Simulation summary

In experiments on In2Te3 (F-43m), the smallest direct gap is 1.14 eV (298 K). vdW-DF-cx gives indium(III) telluride (Imm2) a calculated least direct gap of 0.11 eV.
G₀W₀@HSE06 gives ilmenite cobalt titanate (on the r2SCAN+U structure) a calculated least direct gap of 3.97 eV.
OFR2 gives bytízite (Cu$_3$SbSe$_3$) a calculated least direct gap of 0.71 eV.
In the lab, TiS3 (P21/m) shows an optical gap of 1.07 eV (at an unstated temperature, from the photocurrent's spectrum, on interconnected ribbons). r²SCAN0 gives titanium trisulfide (P2$_1$/m) a calculated least direct gap of 1.92 eV.